Calculated properties

## SnCoAg$_{2}$ [No. 129]
PET-OMat-S (machine-learned potential) results
heat of formation: 0.09 eV per atom

## BiCa$_{4}$As [No. 107]
PBE+D3 results
heat of formation: -0.88 eV per atom

## B$_{2}$Al$_{3}$N$_{5}$ [No. 160]
PET-OMat-S (machine-learned potential) results
heat of formation: -1.04 eV per atom

## PbCsIBr$_{2}$ [No. 123]
r2SCAN+D3(BJ) results
heat of formation: -1.55 eV per atom

## In$_{3}$AuNi$_{2}$ [No. 66]
DFT (PBEsol) results
heat of formation: -0.19 eV per atom

## gamma-Si$_{3}$N$_{4}$ [No. 227]
MS2 results
heat of formation: -1.06 eV per atom
measured: formation enthalpy = -776 kJ/mol, or -1.149 eV/atom (powder, oxide melt drop solution calorimetry)

## V$_{4}$ZrBa$_{5}$O$_{15}$ [No. 1]
PBE+U results
heat of formation: -3.06 eV per atom

## IrW [No. 221]
MACE-MPA-0 (machine-learned potential) results
heat of formation: 0.38 eV per atom

## Sn$_{2}$Pd$_{2}$CuAg$_{3}$ [No. 6]
DFT-LDA results
remark: doubtful: it includes the strain energy of another functional's geometry
heat of formation: -0.19 eV per atom

## CuFeC2O6 [R-3]
r2SCAN+rVV10 results
heat of formation: -1.37 eV per atom

## Sn$_{2}$CaSrO$_{6}$ [No. 44]
revPBE results
remark: doubtful: it includes the strain energy of another functional's geometry
heat of formation: -1.96 eV per atom

## ReMoTe$_{4}$ [No. 187]
PBE+D3(BJ) results
heat of formation: -0.04 eV per atom

## Ag2PbSi [P63/mmc]
DFT (PBE) results
remark: doubtful: it includes the strain energy of another functional's geometry
heat of formation: 0.54 eV per atom

## CsTe$_{2}$Se$_{6}$ [No. 166]
rSCAN results
remark: doubtful: it includes the strain energy of another functional's geometry
heat of formation: -0.08 eV per atom

## Zr$_{3}$SiO$_{8}$ [No. 71]
DFT (r2SCAN) results
heat of formation: -3.41 eV per atom

## AlIn$_{2}$ScN$_{4}$ [No. 111]
DFT (r2SCAN) results
heat of formation: -0.86 eV per atom

## AlCo$_{4}$Ti [No. 216]
DFT-LDA results
remark: doubtful: it includes the strain energy of another functional's geometry
heat of formation: -0.38 eV per atom

## SbBO$_{3}$ [No. 11]
MACE-MPA-0 (machine-learned potential) results
heat of formation: -1.97 eV per atom

## hexagonal BaZrSe3 [P63/mmc]
revPBE results
remark: doubtful: it includes the strain energy of another functional's geometry
heat of formation: -1.70 eV per atom

## Ir$_{3}$CaSrO$_{8}$ [No. 160]
revPBE results
remark: doubtful: it includes the strain energy of another functional's geometry
heat of formation: -1.45 eV per atom

## Hf2Fe21C6 [Fm-3m]
DFT (PBE) results
heat of formation: -0.05 eV per atom

## AlTi$_{3}$C [No. 221]
DFT (PBE) results
heat of formation: -0.63 eV per atom

## ordered Ge$_{0.5625}$Si$_{0.4375}$ [No. 8]
DFT (r2SCAN) results
heat of formation: 0.01 eV per atom

## HgS [P63mc], started as P63mc (form 2)
WC results
remark: doubtful: it includes the strain energy of another functional's geometry
heat of formation: -0.20 eV per atom
measured: HgS (phase not stated): formation enthalpy = -58.2 kJ/mol, or -0.302 eV/atom (298 K)

## GaAl$_{2}$In$_{2}$As$_{5}$ [No. 5]
PET-OMat-S (machine-learned potential) results
heat of formation: -0.35 eV per atom

## AlIn$_{2}$N$_{2}$Sb [No. 156]
PET-OMAD-S (machine-learned potential) results
heat of formation: -0.19 eV per atom

## ordered Ge$_{0.5}$Si$_{0.5}$O$_{2}$ [No. 51]
DFT (PBEsol) results
heat of formation: -2.04 eV per atom

## In$_{4}$BAs$_{2}$Sb$_{3}$ [No. 8]
PBE+D3(BJ) results
heat of formation: 0.07 eV per atom

## Li2GeMoS6 [R3]
DFT (PBEsol) results
heat of formation: -0.60 eV per atom

## TiRu$_{2}$Nb [No. 225]
PW91 results
heat of formation: -0.47 eV per atom

## TiWSeTe$_{3}$ [No. 156]
DFT-LDA results
remark: doubtful: it includes the strain energy of another functional's geometry
heat of formation: -0.42 eV per atom

## Ga$_{2}$InSb$_{3}$ [No. 36]
SevenNet-l3i5 (machine-learned potential) results
heat of formation: -0.13 eV per atom